We ran r2SCAN+rVV10 on Cr1 Te2 (P3m1, #156) and found that its net spin moment is 0.10 μB/atom. Experimentally, Cr1 Te2 (P-3m1) has a saturation moment per atom of 0.7 μB (magnetisation).